Simulation summary

1. AgAl3Cu2In [Amm2]: PBEsol theoretical band gap Eg 0.00 eV
2. Ti2Mo5 [C2/m]: r²SCAN DOS near EF (about ±0.2 eV) 0.728 states/eV per atom
3. CaINSr [P6_3mc]: LDA E − E(R-3m) -2.04 meV/atom
4. N-niobium pentoxide, -3.6% equibiaxial strain in (001), other strain components zero: HSE06 theoretical lowest direct band-gap energy E_dir 3.716 eV, elastic strain energy 49.72 meV/atom, mean in-plane stress (negative in compression) -15.47 GPa [lab value: unstrained Nb2O5 (orthorhombic, Pbam): band gap = 3.5 eV]
5. Ga6Ta5 [Cmmm]: BEEF-vdW (remark: doubtful: it includes the strain energy of another functional's geometry) formation enthalpy -0.06 eV per atom
6. LuMn2B6 [Immm]: SevenNet-l3i5 (machine-learned potential) (remark: without LO-TO splitting) highest-frequency Γ mode without LO–TO splitting 962 cm^-1
7. As4Ga4SZn [R3m]: EV93 harmonic mean of the directional hole effective masses 0.182 mₑ
8. Mg8SeTe7 [Fmm2], +0.75% biaxial strain in the (100) plane: r2SCAN+D3(BJ) CBM effective mass 0.21 mₑ
9. CrSe2 (chromium diselenide), freestanding sheet: r²SCAN (remark: not the ground state; without LO-TO splitting) highest-frequency Γ mode without LO–TO splitting 244 cm^-1
10. Ag2CoSiTe4 [I-42m], biaxially strained by +2.4% in the (001) plane: PBEsol volume 27.9 Å^3/atom
11. Ba2CrNbO6 [Fm-3m], ε_[111] = -0.8%, uniaxial: PBEsol (remark: not the ground state) cell length a 7.976 angstrom, calculated density 6.748 g/cc, average nearest-neighbour interatomic distance 2.156 angstrom, shortest bond length from Ba to its first coordination sphere 2.809 angstrom, longest Ba bond length in the first coordination shell 2.829 angstrom, average lateral strain 0.198 % [lab value: unstrained Ba2CrNbO6 (Fm-3m): a = 8.055 Å (powder, Rietveld refinement)]
12. Ge2NiPt [Pm]: r²SCAN volume 14.9 Å^3/atom